DFT results

compound & space group & case & expt. & theory & remark & result \\
\hline
Hf1 Pt2 Se8 Sn1 & P2/m & under uniaxial strain of -2.4% in the [100] direction & - & N12-SX & - & computed Eg^dir 1.507 eV \\
Cu1 Ga1 Se1 Te1 & I2₁2₁2₁ & - & Cu1 Ga1 Se1 Te1 (I-42d): band gap = 1.5 eV (film, optical transmittance and reflectance) & PBE0+SOC & - & computed Eg 1.7 eV \\
Ag1 V1 Zr1 & P4/nmm & - & - & r2SCAN & - & volumetric mass density 7.769 g/cm3; average nearest-neighbor distance ⟨dNN⟩ 2.757 Å; a-axis lattice constant 3.094 Å; c lattice constant 11.16 Å; V-site bond length averaged over the 14 nearest neighbours 2.938 Å \\
InGa2Al3N6 & P3m1 & - & - & r2SCAN+D3(BJ)-ATM & - & ε∞ (isotropic average) 5.066; mean long-wavelength refractive index 2.251 \\
La5 Na1 S8 & I4̄ & - & - & HSE06 & - & computed Eg 2.9 eV \\
Bi2O2Te & I4/mmm & -1.6% biaxial strain in the (001) plane & - & HSE06 & - & strain energy Es 6.286 meV per atom; mean in-plane normal stress in the tension-positive convention -3.141 GPa \\
Cs2 F4 K1 Rb1 & P2/m & - & - & r2SCAN & doubtful & directionally averaged hole effective mass (harmonic mean) 2.579 m_0 \\
BiOF & P3m1 & - & BiOF (P4/nmm): band gap = 3.4 eV & HSE06+D3 & - & computed Eg^dir 4.004 eV \\
O2 S3 Sb2 Sr2 & C2/m & - & - & PBEsol & - & directionally averaged hole effective mass (harmonic mean) 0.528 m_0; modulus of rigidity (Hill average) 26.41 GPa; E_VRH 67.20 GPa; ν_VRH 0.272; longitudinal acoustic velocity (polycrystalline average) 4.219 km/s \\
SbF₃ (Swarts reagent) & Ama2 & - & - & PBEsol+D3(BJ) & - & lowest optical phonon frequency at Γ (imaginary shown as negative) 72.28 1/cm \\
Ga4 In1 P4 Sb1 & R3m & - & - & r2SCAN & - & volume 23 Å3/atom \\
Mg2Ge3O8 & C2/m & - & - & OFR2 & - & CBM effective mass 0.32 m_0 \\
Ca6 O8 Sn1 & Fm3̄m & - & - & MS1 & - & CBM effective mass 0.41 m_0 \\
zinc-blende InP & F-43m & - & band gap = 1.35 eV (cubic (-43m)) & CAM-B3LYP & - & computed Eg 3.8 eV \\
Ni7Cu & Fm-3m & on the lattice of Ni7Ag & - & MACE-MPA-0 (machine-learned potential) & - & lowest optical phonon frequency at Γ (imaginary shown as negative) 114.8 1/cm \\
InGaSe2I2 & Cm & +1.5% biaxial strain in the (010) plane, other dimensions held & - & HSE06+D3(BJ) & - & computed Eg 2.0 eV \\
Cd3 Hg4 Se2 Te5 & R3m & cell parameters taken from Hg₄Zn₃Se₂Te₅ & - & PBEsol & - & computed Eg 0.0 eV \\
Ge1 K1 N1 O1 & Pmmn & - & - & HSE06 & - & computed Eg^dir 2.790 eV \\
Ba₂YTaO₆ (barium yttrium tantalate) & C2/m & - & - & MGGAC & doubtful & CBM effective mass 0.67 m_0 \\
Cu2 Si1 Te3 & Imm2 & - & - & PET-OMat-S (machine-learned potential) & - & κl,avg (300 K) 6.237 W/m·K; Tr(κL)/3 at 300 K with zero isotopic mass variance 6.358 W/m·K \\
Ba2 Ga2 Nb1 O10 Ta1 & P1̄ & (001)-plane biaxial strain: +1.2% & - & r2SCAN & - & computed Eg^dir 3.710 eV \\
CSi7 & I-42m & - & - & HSE06 & - & computed Eg 1.0 eV \\
Ge3 Se2 Sn2 Te3 & R3m & - & - & PET-OMat-S (machine-learned potential) & - & elastic stiffness coefficient c44 17.98 GPa; ν_VRH 0.270; longitudinal acoustic velocity (polycrystalline average) 2.999 km/s; aggregate shear-wave velocity VS 1.683 km/s; Debye temperature from elastic constants 182.8 K \\
Cr3 Mn1 Ta2 & R3̄m & cell parameters taken from Ta₂V₃Mn & - & AM05 & - & density of states N(E) averaged over approximately EF ± 0.2 eV 1.618 states/eV per atom \\